Computed values

Formula, Symmetry, Case, Functional, Remark, Result, expt.
tetragonal LaFeSi3, "I4mm, No. 107", -, DFT (r2SCAN), -, shear modulus G 72 GPa; elastic modulus 178 GPa, -
tetragonal CsN3, "I4/mcm, No. 140", -, DFT (r2SCAN), -, bulk modulus B0 18 GPa, "bulk modulus 18 GPa (powder, 295 K, synchrotron XRD in a diamond anvil cell)"
orthorhombic Y2W3O12, Pbcn, -, r²SCAN+rVV10, -, E_f -2.83 eV per atom, formation enthalpy -4740 kJ/mol
cubic Li5Mg2Cu4Ge4, "F-43m, No. 216", -, r²SCAN+rVV10, -, total magnetic moment per atom 0.00 μB per atom, -
LiAl2AsS2, I-4m2, temperature: 300, Boltzmann equation in r²SCAN, -, "average lattice thermal conductivity at 300 K from the Boltzmann transport equation with r2SCAN 34.05 W m⁻¹ K⁻¹; smallest principal value of the lattice thermal conductivity tensor at 300 K calculated with the r²SCAN functional 12.4 W m⁻¹ K⁻¹; anisotropy factor κ_lat(max)/κ_lat(min) at T = 300 K from the BTE with the r2SCAN meta-GGA 3.61; average frequency-normalised phonon linewidth at 300 K (Boltzmann transport, r2SCAN) 0.65 %; Wigner coherence term as a fraction of the total lattice thermal conductivity at 300 K (r2SCAN, Boltzmann transport) 0.23 %", -
monoclinic AlSi2ON3, "P2_1/m, No. 11", "temperature: 300, grain: 20, mass of: Al, mass: 9.0", "Boltzmann equation in r²SCAN, with Al's mass set to 9", -, "wave-like tunneling fraction of the lattice thermal conductivity at 300 K from the Boltzmann transport equation in r2SCAN with the mass of one element altered 0.12 %; r2SCAN BTE 4ph share of heat-carrying phonon scattering at T = 300 K with mass substitution on one element 2.7 %; Λ50 at 300 K (phonon BTE, r2SCAN, mass of one element changed) 194.0 nm; BTE-calculated LTC along the a axis at 300 K using r2SCAN with one element assigned a different mass 94.14 W m⁻¹ K⁻¹; κL along b at 300 K (r2SCAN, phonon BTE, modified mass for one element) 252.79 W m⁻¹ K⁻¹; r²SCAN Boltzmann transport lattice thermal conductivity κ_lat along c at 300 K with an artificial mass for one element 94.25 W m⁻¹ K⁻¹", -
GdW2O6N, Pa-3, -, DFT (r2SCAN), -, E_f -2.43 eV per atom, -
Dy2O3, P-3m1, -, DFT (r2SCAN), 4f levels left out, calculated minimum vertical gap between the valence and conduction bands 5.10 eV, Dy2O3 (Ia-3): band gap 5.0 eV
hexagonal BeB2CN4, "P-6, No. 174", -, hybrid DFT (HSE06), -, calculated minimum vertical gap between the valence and conduction bands 3.42 eV; theoretical density 1.82 g/cm³; decomposition energy (negative if stable) -15 meV atom⁻¹, -
tetragonal ZnBeSe2, "I-42d, No. 122", -, QSGW with the vertex, -, bandgap Eg (QSGW + vertex) 4.32 eV; Eg^dir (QSGW + vertex) 4.32 eV, -
tetragonal MgZnS2, "P-4m2, No. 115", -, DD-r²SCANH with spin-orbit coupling, -, calculated energy gap 4.62 eV, -
tetragonal BaSr3OTe3, "P4/nmm, No. 129", -, hybrid DFT (HSE06), -, calculated energy gap 2.27 eV, -